1. F4 Ge1 In2 (I4/mmm): r2SCAN+rVV10 lowest optical phonon at the zone centre (negative if imaginary) -157.7 cm⁻¹
2. delafossite CuInO2 (R-3m), -0.75% uniaxial strain along [11-20]: HSE06 hybrid DFT lattice constant c 17.37 Å, density 6.392 g/cm³, mean distance to the nearest neighbour 1.923 Å, shortest distance from Cu to its first shell of neighbours 1.839 Å, longest distance from Cu to its first shell of neighbours 1.839 Å, mean transverse strain 0.193 %; vs measured: unstrained CuInO2 (R-3m): a = 3.292, c = 17.388 Å (diffraction)
3. BeNbOsGa (F-43m): DFT (PBEsol) (remark: without LO-TO splitting) highest zone-center phonon 349 cm⁻¹
4. rock-salt zinc(II) oxide (Fm-3m): DFT (PBEsol) (remark: without LO-TO splitting) highest zone-center phonon 236 cm⁻¹; vs measured: ZnO (P63mc): highest zone-centre phonon 551.7 cm⁻¹ (single crystal, 10 K, inelastic neutron scattering)
5. Mo1 Ta5 (Cmmm): r2SCAN meta-GGA density 15.76 g/cm³, mean distance to the nearest neighbour 2.798 Å, lattice constant a 3.261 Å, lattice constant b 13.90 Å, lattice constant c 4.651 Å, mean distance from Ta to its 8 nearest neighbours 2.843 Å
6. C1 Ga1 Nb1 Ti1 (P6_3mc): r2SCAN meta-GGA density of states within about 0.2 eV of the Fermi level 0.288 states/eV per atom
7. BC8 silicon, at 1.5 gigapascals: TPSS volume 17.9 Å³ per atom; vs measured: Si (Ia-3) at ambient pressure: volume 18.26 Å³/atom (diffraction)
8. CuAu-ordered InCuS2 (P-4m2): r2SCAN meta-GGA density 4.744 g/cm³, mean distance to the nearest neighbour 2.357 Å, lattice constant a 3.932 Å, lattice constant c 5.489 Å, mean distance from the In site to its 6 nearest neighbours 2.962 Å; vs measured: a = 3.932, c = 5.498 Å (single crystal, single-crystal X-ray diffraction); InCuS2 (chalcopyrite, I-42d): density 4.75 g/cm³